DFT results

Compound, Case, Theory, Length of lattice vector a [Å], Unit cell dimension c [Å], D_calc [g/cm³], Average nearest-neighbor distance ⟨dNN⟩ [Å], Minimum distance from Ag to its nearest neighbors [Å], Longest center-to-vertex distance in the Ag coordination polyhedron [Å], measured
2H-Ag, under biaxial strain of -1.2% in the (0001) plane, PBE, 2.896, 4.850, 10.17, 2.896, 2.896, 2.945, "unstrained Ag (Fm-3m): density 10.5 g/cm³ (pure); unstrained Ag (P63/mmc): a = 2.93, c = 4.79 Å (diffraction)"